r²SCAN+rVV10 gives SrBiO2Cl (space group Cmcm, no. 63) a cell volume per atom of 19.6 Å3/atom. r2SCAN gives Ho2RuPt (space group I4/mmm, no. 139) a cell volume per atom of 19.7 Å3/atom. PBE gives CeS (space group Fm-3m) a cell volume per atom of 23.0 Å3/atom. As measured, it has a volume of 24.11 Å³/atom (diffraction). r2SCAN gives Hf4Ni5Sn4 (space group P-43m) a cell volume per atom of 17.6 Å3/atom. r2SCAN predicts that Li3SbO4 (space group P2/c) has a cell volume per atom of 9.4 Å3/atom. Measurements on it find a volume of 9.49 Å³/atom (293 K, diffraction). r2SCAN gives Ru2VSb (space group Fm-3m, no. 225) a cell volume per atom of 15.1 Å3/atom. r²SCAN+rVV10 predicts that LaLuSe3 (space group Cmcm, no. 63) has a cell volume per atom of 26.4 Å3/atom. r2SCAN gives Ti3Pt5 (space group Ibam, no. 72) a cell volume per atom of 15.4 Å3/atom. When it is measured, the volume is 15.21 Å³/atom (diffraction).